DFT results

With DFT (r2SCAN), we obtain for GaNd3O6 in Cmc21 a wavenumber of the highest-lying longitudinal polar phonon of 658 1/cm. Calculations on SrBOF3 in P21/c with DFT (r2SCAN) yield a one-dimensional rms displacement of Sr atoms at 0 K of 0.043 angstrom, a one-dimensional rms displacement of B atoms at 0 K of 0.052 angstrom, a one-dimensional rms displacement of O atoms at 0 K of 0.056 angstrom and a one-dimensional rms displacement of F atoms at 0 K of 0.063 angstrom. With r²SCAN+U, we obtain for rocksalt MnO (remark: without LO-TO splitting) a top zone-centre optical mode of 286 1/cm. In the lab, it shows a highest zone-centre phonon of 267.8 cm⁻¹ (rock salt, paramagnetic, single crystal, 300 K, inelastic neutron scattering). Calculations on KGeON in Pca21 with DFT (r2SCAN) (remark: signs depend on the cell's orientation) yield a lattice contribution to the linear electro-optic coefficient r33 of 0.15 pm/V, a lattice contribution to the linear electro-optic coefficient r13 of 0.34 pm/V, a lattice contribution to the linear electro-optic coefficient r51 of 0.16 pm/V, a lattice contribution to the linear electro-optic coefficient r23 of 0.16 pm/V and a lattice contribution to the linear electro-optic coefficient r42 of 0.18 pm/V. With DFT (r2SCAN), we obtain for In5S5Br in Pmn21 (at 300 K) a frequency ω at which the normalized cumulative κL reaches 50% of 49 1/cm and a frequency ω at which the normalized cumulative κL reaches 90% of 166 1/cm. Calculations on FeSnP2O8 in P21/m with r²SCAN+U and HSE06 yield an ε(0) of 7.2. With DFT (r2SCAN), we obtain for Th2O9P2 in Cmce (remark: without LO-TO splitting) a top zone-centre optical mode of 1223 1/cm. Calculations on B33 NiHf with PBEsol+SOC yield an a-axis resistivity at 300 K of 27 uOhm cm, a ρ (I ∥ b) at 300 K of 33 uOhm cm and an electrical resistivity along the c axis at 300 K of 34 uOhm cm. With DFT (r2SCAN), we obtain for rhombohedral Al4C3 (at 600 K) a frequency ω at which the normalized cumulative κL reaches 50% of 169 1/cm and a frequency ω at which the normalized cumulative κL reaches 90% of 405 1/cm. Calculations on holes in NaPTeO5 in P-1 with HSE06+SOC yield a maximum power factor divided by relaxation time at 300 K of 11 ×10¹⁰ W/(m K² s), a maximum power factor divided by relaxation time at 600 K of 20 ×10¹⁰ W/(m K² s) and a maximum power factor divided by relaxation time at 900 K of 26 ×10¹⁰ W/(m K² s). Calculations on hole carriers in KSe3 in C2 with r²SCAN+SOC (remark: The undoped crystal's own electrons and holes change the coefficient by 10 μV/K or more up to 10¹⁸ per cm³ at 600 K and up to 10¹⁹ at 900 K, and the second set's often at heavier doping and lower temperature too. Those values, of which some even have their sign reversed, hang on the gap, and on giving electrons and holes the same relaxation time. r2SCAN usually makes a gap too narrow. HSE06 gives these bands a gap of 1.12 eV) yield a Seebeck coefficient at 300 K and a carrier concentration of 1e+18 cm⁻³ of 480 μV K⁻¹, a Seebeck coefficient at 300 K and a carrier concentration of 1e+19 cm⁻³ of 285 μV K⁻¹, a Seebeck coefficient at 300 K and a carrier concentration of 1e+20 cm⁻³ of 118 μV K⁻¹ and a Seebeck coefficient at 300 K and a carrier concentration of 1e+21 cm⁻³ of 36 μV K⁻¹. With DFT (r2SCAN), we obtain for Cr4Se3S3 in R3 (at 300 K) a cutoff frequency for 50% of the phonon heat transport in 100 nm grains of 76 1/cm and a cutoff frequency for 90% of the phonon heat transport in 100 nm grains of 146 1/cm.